Computed values

## alpha-SnSe (space group Pnma)
rVV10 results
formation energy per atom: -0.47 eV/atom
measured: formation enthalpy -83.27 kJ/mol (298 K, Knudsen effusion mass spectrometry)

## Bi2MnTe4 (space group R-3m, #166)
LAK results
formation energy per atom: -0.26 eV/atom